Calculated properties

InScMn₂O₆ in #164; PET-OMat-S (machine-learned potential); V/N: 11.9 Å3/atom
MgHg₂Zn₂S₅ in #44; PBEsol; V/N: 22.5 Å3/atom
hcp Ta in #194; MACE-MPA-0 (machine-learned potential); V/N: 18.6 Å3/atom [lab value: Ta (P-421m): volume = 18.41 Å³/atom (diffraction)]
Sr₂ZrTiO₆ in #123; RPBE; V/N: 13.7 Å3/atom
AuO₂ in #141; MACE-MPA-0 (machine-learned potential); V/N: 14.5 Å3/atom
α-SnO, started as P4/nmm; optB86b-vdW (remark: doubtful); V/N: 17.5 Å3/atom [lab value: volume = 18.13 Å³/atom (296 K, diffraction)]
ZnSnN₂ in #187, +1% uniaxial strain along [1-100]; PET-MAD-S 1.6 (machine-learned potential); V/N: 12.8 Å3/atom
Zn3STe2 in Cm, -1.5% biaxial strain in the (010) plane; PET-OMat-S (machine-learned potential); V/N: 25.7 Å3/atom
Rb2TaNbO6 in Fm-3m; PBE; V/N: 13.5 Å3/atom
Sr₂InTaO₆ in #12, +1% biaxial strain in the (100) plane; PBEsol; V/N: 13.6 Å3/atom [lab value: unstrained Sr2InTaO6 (C2/m): volume = 13.61 Å³/atom (diffraction)]
Ag₃Ga in #221; SevenNet-0 (machine-learned potential); V/N: 17.6 Å3/atom
LiBS2 in P3m1, +1% uniaxial strain along [0001]; rev-vdW-DF2; V/N: 15.2 Å3/atom
InAlSb₂ in #115; PBE; V/N: 33.1 Å3/atom
β-CuCl, -0.8% uniaxial strain along [1-100]; GFN1-xTB (tight binding); V/N: 20.9 Å3/atom [lab value: unstrained CuCl (P63mc): volume = 21.25 Å³/atom (diffraction)]
CoNi₃B₂ in #42, +2% uniaxial strain along [001]; PET-OMat-S (machine-learned potential); V/N: 8.8 Å3/atom
InGa2Al3As6 in P31m; r2SCAN; V/N: 23.7 Å3/atom